With r2SCAN+rVV10, we obtain for Sr2NbN3 (C2/c) a magnetic moment of 0.0 Bohr magnetons per atom.
Calculations on cubic CsBaRhH6 (F-43m, #216) with DFT-HSE06 yield a theoretical band gap of 4.0 eV.
With r2SCAN, quasi-harmonic to first order, we obtain for tetragonal SrHCl (P4/nmm, #129) a r²SCAN orientation-averaged coefficient of linear thermal expansion at room temperature of 21.2 ppm/K and an average Grüneisen parameter at room temperature (r2SCAN) of 1.65.
Calculations on orthorhombic Nb3GaN (Cmcm, #63) with DFT-r2SCAN yield a magnetic moment of 0.0 Bohr magnetons per atom.
With DFT-r2SCAN, we obtain for Zr2BS MAX phase a volume per atom of 17 Å³/atom.
Calculations on trigonal TaTeSe (P3m1, #156) with r2SCAN+rVV10, from the Fermi surface yield a mean free-carrier plasma frequency ω_pl of 4.12 eV.
With r2SCAN+rVV10, we obtain for Ba3AgO4F (C2/m) a magnetic moment of 0.0 Bohr magnetons per atom.
With r2SCAN+rVV10, we obtain for K2PdTe2 (Immm) a static dielectric constant κ of 10.
With DFT-r2SCAN, we obtain for tetragonal Rb2Na3Mg2Sb6 (P4mm, #99) a volume per atom of 31 Å³/atom.
With DFT-HSE06, we obtain for monoclinic TlScTe3 (P21/c, #14) a theoretical min. direct gap of 1.53 eV.
With DFT-r2SCAN, we obtain for monoclinic ScTiNi2P2 (P21/m, #11) a heat of formation of -1.2 eV atom⁻¹.
When GaS (P63/mmc) is measured, the formation enthalpy is -46.4 kcal/mol, or -1.01 eV/atom (298 K, combustion calorimetry). Calculations on beta-GaS with r2SCAN+D4 yield a heat of formation of -0.8 eV atom⁻¹.
With r2SCAN, for the best-conducting or the mean polarisation, we obtain for cubic Y2PtZn (Fm-3m, #225) a lowest plasmon energy (best-conducting or mean polarization) of 12.11 eV.
With DFT-r2SCAN, we obtain for orthorhombic SrPtIn4 (Cmcm, #63) a solar absorption efficiency of a flat surface of 31 %, a −Re(ε)/Im(ε) at a wavelength of 633 nm of 0.62, a reflectance at 633 nm of 69 %, a visible light transmittance of a film 10 nm thick of 23 %, a reflectance contrast between polarisations at 633 nm of 4 points and a middle principal plasma frequency normalised by the highest of 0.84.
Calculations on Li2TaN2 (P-3m1) with DFT-r2SCAN yield a volume per atom of 9 Å³/atom.
Calculations on KIr2Te2 (I4/mmm) (no spin) with r2SCAN+rVV10 yield a density of 9.18 g/cm^3, a crystal binding energy relative to isolated atoms of 4.44 eV atom⁻¹ and a DOS at the Fermi level of 0.379 per eV per atom.
With DFT-r2SCAN, we obtain for monoclinic Ca2InS2Br3 (C2/m, #12) a volume per atom of 30 Å³/atom.
Calculations on rhombohedral HgSnF6 (R-3, #148) with DFT-r2SCAN yield a volume per atom of 15 Å³/atom.
When Tl4PbTe3 (I4/mcm) is measured, the band gap is 0.19 eV (tetragonal, single crystal, ellipsometry / UV-vis diffuse reflectance). Calculations on Tl4PbTe3 (I4/mcm) with DFT-HSE06 yield a theoretical min. direct gap of 0.37 eV.
With DFT-r2SCAN, we obtain for orthorhombic BiAuO2 (Cmcm, #63) an electron effective mass of 0.32 m_e.
With r2SCAN+rVV10, we obtain for monoclinic ZnC2N3 (C2/m, #12) a density of 2.12 g/cm^3, an energy relative to competing phases of 410 meV atom⁻¹ and a crystal binding energy relative to isolated atoms of 4.96 eV atom⁻¹.
Calculations on monoclinic ZrP2S7 (C2, #5) with r2SCAN+rVV10 yield a magnetic moment of 0.0 Bohr magnetons per atom.
With DFT-r2SCAN, we obtain for trigonal Li3YSb2 (P-3m1, #164) a magnetic moment of 0.0 Bohr magnetons per atom.
Calculations on BaP8 (P-1) with time-dependent LDA yield an energy loss at the strongest EEL peak by time-dependent density functional theory of 18.8 eV.